First-principles data

formula & space group & system & lab value & theory & remark & result \\
\hline
Fe$_{4}$C$_{2}$AsSe & P$\bar{6}$m2 & - & - & GAM & doubtful: it relaxed to a cell whose proportions differ from the given one's by over 8% & formation energy from the elements 0.68 eV atom⁻¹ \\
FePd$_{3}$Co$_{2}$ & Pmm2 & - & - & MACE-MPA-0 (machine-learned potential) & - & Voigt–Reuss–Hill shear modulus 68.44 GPa; Young's modulus (Voigt–Reuss–Hill average) 181.3 GPa; isotropic Poisson ratio (VRH) 0.325; longitudinal sound velocity v$_{l}$ (polycrystalline) 5.136 km s⁻¹; transverse elastic wave velocity in the polycrystal 2.616 km s⁻¹; elastic-constant Debye temperature T$_{D}$ 365.3 K \\
SbInPAs & R3m & - & - & DFT (r2SCAN) & doubtful: the cells may differ in a second way, such as a distortion that only some of them made, so their differences needn't come from the stated change & N(E) within ~0.2 eV of E$_{F}$ 0.129 states/eV per atom \\
YSc2Au3 & P4/mmm & - & - & hybrid DFT (HSE06) & - & N(E) within ~0.2 eV of E$_{F}$ 0.463 states/eV per atom \\
W$_{3}$V$_{4}$ & I4/mmm & strained +1.2% in shear between [110] and [001] & - & DFT (r2SCAN) & - & N(E) within ~0.2 eV of E$_{F}$ 1.010 states/eV per atom; energy relative to the unstrained structure -0.084 meV atom⁻¹; shear stress -0.004 GPa \\
CO$_{2}$ (carbon dioxide) & P4$_{2}$/mnm & under an applied pressure of 1 GPa & - & r²SCAN+D3(BJ) & doubtful: two programs disagree under rVV10 & hole effective mass m$_{h}$* harmonically averaged over directions 2.725 m₀ \\
ZrRuCoGe & F-43m & - & - & DFT (r2SCAN) & - & magnetic moment 0.25 μB per atom \\
Co$_{8}$Ru$_{4}$W$_{2}$MoNb & I4mm & under an applied pressure of 5 GPa & - & DFT (LDA) & - & N(E) within ~0.4 eV of E$_{F}$ 0.892 states/eV per atom \\
ordered MgSn$_{0.5}$Si$_{0.5}$N$_{2}$ & I$\bar{4}$ & - & - & r²SCAN+D3(BJ) & - & hole effective mass m$_{h}$* harmonically averaged over directions 1.100 m₀ \\
Mn3Cu2Ag3 & Immm & - & - & DFT (r2SCAN) & - & density ρ 8.373 g/cc; average nearest-neighbor distance 2.687 Å; cell length a 3.888 Å; lattice parameter b 3.987 Å; unit-cell parameter c 15.75 Å; mean bond length between the Ag site and its 12 nearest neighbours 2.810 Å \\
cinnabar-type mercury oxide & - & under uniaxial strain of -1% in the [11$\bar{2}$0] direction & unstrained HgO (Imm2): volume 16.13 Å³/atom (diffraction) & HSE06+D3 & - & atomic volume 17.2 Å^3/atom \\
ordered Sr$_{0.25}$Ca$_{0.75}$Po & Pm$\bar{3}$m & - & - & DFT-PBEsol & - & theoretical energy gap 1.27 eV \\
BaLa2Nb2O9 & I4/mmm & - & - & r²SCAN+D3(BJ) & - & median of the energy distribution of optical transitions 7.995 eV \\
Sc$_{5}$AsS$_{4}$ & Immm & - & - & DFT (LDA) & - & N(E) within ~0.2 eV of E$_{F}$ 0.478 states/eV per atom \\
SnCr$_{3}$O$_{8}$ & P2 & - & - & DFT (r2SCAN) & - & magnetic moment 0.50 μB per atom \\
MgTe (magnesium telluride) & P4$_{2}$/mnm & under uniaxial strain of -0.5% in the [100] direction & - & HSE06+BSE & - & median of the energy distribution of optical transitions 4.383 eV \\